In3Pd2IrCa3 (P-62m), spin-restricted / DFT-r2SCAN / average volume per atom 22.3 Å^3/atom
La2S3 (Pnma) / DFT-r2SCAN / average volume per atom 25.3 Å^3/atom; vs measured: volume 25.78 Å³/atom (diffraction)
Li2RbAsS4 (I-42m) / r2SCAN+rVV10 / average volume per atom 23.0 Å^3/atom
OsGd2Ge (Amm2) / DFT-r2SCAN / average volume per atom 22.9 Å^3/atom